DFT results

rutile-type palladium difluoride (#136); DFT (PBE); formation energy per atom: -1.16 eV per atom [lab value: formation enthalpy = -495 kJ/mol, or -1.71 eV per atom (at 298 K, by solution calorimetry)]
permingeatite (Cu₃SbSe₄), (100) facet, 5.6 Å thick film; r2SCAN meta-GGA; ⟨d_NN⟩: 2.405 angstrom; distance between the top and bottom atomic planes of the slab: 5.777 angstrom; shortest nearest-neighbor distance: 2.338 angstrom
Mg₅S₄Te (112̄0) surface (#166), 5.7 Å thick film; RPBE; computed bandgap: 0.19 eV
iron zirconium silicide Fe₂ZrSi₂ (#139), (100) facet, 7.6 Å thick film; PET-OMat-S (machine-learned potential); surface energy per unit area: 2.46 J/m2
Zn₄TeSe₃ (#215), neutral Te_{Se}, 32-atom simulation cell, with respect to the elemental phases; DFT (PBE); formation energy E_f: 0.55 eV
CrSi₂ (chromium disilicide) (#139), vanadium substitutional on Cr, 1 in every 9 substituted; r2SCAN meta-GGA (remark: doubtful); D(E) averaged from about 0.4 eV below to about 0.4 eV above E_F: 0.196 states/eV per atom
LiBO₂ (lithium metaborate) (#14), neutral V_{O} (4-fold site), periodic cell with 32 atoms; r2SCAN+rVV10; computed widest band gap in the vicinity of the Fermi level: 3.453 eV; computed highest occupied to lowest unoccupied eigenvalue gap: 3.453 eV [lab value: undoped LiBO2 (P21/c): optical gap = 7.56 eV (vacuum-UV transmission cutoff)]
HfSnO4 (Cmmm), N substituting for O (next to 2 Hf and 1 Sn), under -0.8% of biaxial strain in the (010) plane ({110} on the underlying tetragonal axes), 25% N; DFT (PBEsol); computed widest band gap in the vicinity of the Fermi level: 1.057 eV; computed highest occupied to lowest unoccupied eigenvalue gap: 0.000 eV
InCuPI (112̄0) surface (#160), 6.2 Å thick film; DFT-LDA; ⟨d_NN⟩: 2.352 angstrom; distance between the top and bottom atomic planes of the slab: 4.709 angstrom; shortest nearest-neighbor distance: 2.183 angstrom
MoSTe (#160), 2D sheet, N = 4 layers; r2SCAN+D3(BJ); computed bandgap: 0.00 eV
Ga₄PAsSb₂ (010) surface (#8), 4.1 Å thick film; rSCAN (remark: doubtful: it includes the strain energy of another functional's geometry); surface energy per unit area: 0.48 J/m2
pyrite-type platinum dibismuthide (001) surface, 6.7 Å thick film; rev-vdW-DF2; electron work function: 4.38 eV
TiTaNbC3 (Pm), neutral Ti vacancy (site 2 of 2), 24-atom cell; DFT (PBEsol); average outward breathing displacement of the defect's nearest neighbours: 0.059 angstrom; maximum host-atom displacement Δr_max: 0.070 angstrom
intermetallic Fe₂CoNi (#47); EAM (force field); bulk modulus K: 141 GPa
Ga3InN4 (Cm); DFT (PBE); computed minimum direct band gap: 0.857 eV [lab value: Ga3InN4 (alloy, P63mc): band gap = 2.55 eV (film, 105 nm, 295 K, optical transmission)]
δ-WN (P-6m2); DFT (PBEsol); formation energy per atom: -0.30 eV per atom [lab value: formation enthalpy = -24.5 kJ/mol (δ, WC-type, 298 K)]
AuH4CoO4 (P-1), sheet, 2 layers; r2SCAN+rVV10; computed minimum direct band gap: 1.158 eV
α-germanium(II) sulfide, 2D sheet, N = 4 layers; DFT-LDA; EA: 3.89 eV [lab value: GeS (Pnma): electron affinity = 4.11 eV (photoemission ionisation energy minus band gap)]
sodium palladium carbide Na₂PdC₂ (#164), (112̄0) facet, 4.5 Å thick film; PET-MAD-S 1.6+D3(BJ) (machine-learned potential); surface energy per unit area: 0.59 J/m2
intermetallic Fe₄CoPt₂Ni (#38), Ga_{Pt} (site 1 of 2), dopant: Ga, 25%; WC; D(E) averaged from about 0.4 eV below to about 0.4 eV above E_F: 0.962 states/eV per atom; spin polarization near the Fermi level: -35.78 %; total magnetic moment per cell: 25.09 μB; highest spin moment of any atom: 2.542 μB
Zr3WRu2Si3 (Amm2), (010) surface, 11.9 Å film; r2SCAN meta-GGA; electron work function: 3.95 eV
CsPbBr₃ (caesium lead bromide) (#140), (100) facet, 8.1 Å thick film; PBE+D3 (remark: doubtful: it includes the strain energy of another functional's geometry); surface energy per unit area: 0.23 J/m2
hafnium titanium silicide HfTiSi₄ (#38), neutral Hf_{Ti}, periodic cell with 30 atoms; DFT (PBE); average outward breathing displacement of the defect's nearest neighbours: 0.047 angstrom; maximum host-atom displacement Δr_max: 0.062 angstrom
ZrCuSiAs (P4/nmm), under +2% of biaxial strain in the (001) plane (on the ordered crystal's own axes); DFT (PBEsol); lattice parameter a: 3.712 angstrom; c-axis length: 9.334 angstrom [lab value: unstrained ZrCuSiAs (P4/nmm): a = 3.674, c = 9.571 Å]